Simulation summary

rhombohedral ordered In₀.₅Al₁.₅O₃ (R3, no. 146) was studied in PBEsol+D3(BJ), where its heat of formation equals -2.8 eV atom⁻¹.
Experimentally, ZnS (P63mc) has a C44 of 29 GPa (single crystal, ultrasonic). wurtzite ZnS (P63mc) was studied in PET-MAD-S 1.6 (machine-learned potential), where its C44 equals 27.85 GPa.
hexagonal ZrSe (P6₃/mmc, no. 194) was studied in DFT-PBE, where its computed electronic band gap equals 0.0 eV.
spinel iron indium sulfide (under uniaxial strain of +1.2% in the [001] direction) was studied in PET-OMat-S (machine-learned potential), where its average volume per atom equals 22 Å3/atom.
Pu2C3-type yttrium sesquicarbide was studied in PET-OMat-S (machine-learned potential), where its heat of formation equals -0.3 eV atom⁻¹.
Within DFT-PBE, orthorhombic ordered Zr₀.₅Ti₀.₅H (Pmmm, no. 47) (under biaxial strain of +1% in the (010) plane) is found to have an average volume per atom of 12 Å3/atom.
Within PET-MAD-S 1.6 (machine-learned potential), Mg2CdZnSe4 (Pm) (+2% uniaxial strain along [100], other dimensions held) (remark: without LO-TO splitting) is found to have a highest optical phonon frequency at Γ of 290 1/cm.
Measurements on GaN (P63mc) find a volume of 11.52 Å³/atom (diffraction). gallium nitride (GaN) was studied in DFT-PBE, where its average volume per atom equals 12 Å3/atom.
orthorhombic Al₂PtTa (Pmc2₁, no. 26) (under uniaxial strain of +2% in the [001] direction) was studied in DFT-PBEsol, where its cell length a equals 4.505 Å, its lattice constant b equals 5.626 Å, its c equals 4.959 Å, its density ρ equals 11.36 g/cm³, its ⟨dNN⟩ equals 2.714 Å and its minimum first-shell coordination distance d_min of Ta equals 2.752 Å.
Within PET-OMat-S (machine-learned potential), trigonal Al₃PAsSb (P3m1, no. 156) is found to have a lowest q = 0 optical phonon frequency ν_opt (minus sign if imaginary) of 54.89 1/cm.
tetragonal TaPb₂BiO₆ (P4/mmm, no. 123) (under 12 GPa) was studied in DFT-PBE, where its electronic density of states near the Fermi level (within about 0.2 eV) equals 0.212 states/eV per atom.
tetragonal LaLiSb₂O₇ (I4̄m2, no. 119) ((001) in-plane biaxial strain of -4.5%, no out-of-plane cell relaxation) was studied in DFT (LDA), where its energy relative to the unstrained structure equals 47.23 meV atom⁻¹ and its half-trace of the in-plane stress tensor (compression negative) equals -13.52 GPa.
rhombohedral CrCuAsCl (R3m, no. 160) (fixed CuCrAsBr cell) was studied in DFT-PBE, where its total magnetic moment per atom equals 0.8 μB/atom.
tetragonal ordered Ba₀.₅Ca₀.₅SnO₃ (P4/mmm, no. 123) (fixed BaPbSn₂O₆ cell) was studied in HSE06@PBE, where its computed electronic band gap equals 2.7 eV.
Within DFT-PBEsol, Zn6S5Te (P3m1) is found to have a VRH shear modulus G of 31.58 GPa, an E_Hill of 82.64 GPa, a C11 of 117.7 GPa, a C12 of 54.70 GPa, a C13 of 41.77 GPa and a C33 of 135.3 GPa.
Within DFT-PBEsol, tetragonal Ba₂S₃ (I4₁md, no. 109) (+4.5% strain along [001], no Poisson relaxation) is found to have a computed minimum vertical band gap of 1.548 eV.
Within TPSS, cubic bismuth antimonide (BiSb) (F4̄3m, no. 216) is found to have an electronic density of states near the Fermi level (within about 0.2 eV) of 0.484 states/eV per atom and a total energy with respect to the R3m structure of 298.9 meV atom⁻¹.
Within PBE+D3(BJ), trigonal ordered In₀.₅Ga₀.₅N (P3m1, no. 156) is found to have a heat of formation of -0.2 eV atom⁻¹.
Within DFT (r2SCAN), Ti4CoNiCu2 (P4mm) (+1.2% biaxial strain in the (110) plane) is found to have an electronic density of states near the Fermi level (within about 0.2 eV) of 0.739 states/eV per atom, a spin polarization near EF of -14.46 % and a max. atomic spin moment ms of 1.536 μB.
SnSiO4 (F-43m) was studied in DFT-PBEsol, where its electron band mass equals 0.47 mₑ.
Within DFT-PBEsol, ScBN2 (P3m1) (at 4 GPa) is found to have an average volume per atom of 10 Å3/atom.
orthorhombic Ni₃Co₂Si₁₀ (Immm, no. 71) was studied in PET-OMat-S (machine-learned potential) (remark: without LO-TO splitting), where its highest optical phonon frequency at Γ equals 393 1/cm.
Within rSCAN, hexagonal MoNbN₂ (P6₃/mmc, no. 194) (fixed WMoN₂ cell) is found to have a computed electronic band gap of 0.0 eV.
Within PET-OMAD-S (machine-learned potential), orthorhombic TaSi (Cmmm, no. 65) is found to have a K0 of 189 GPa.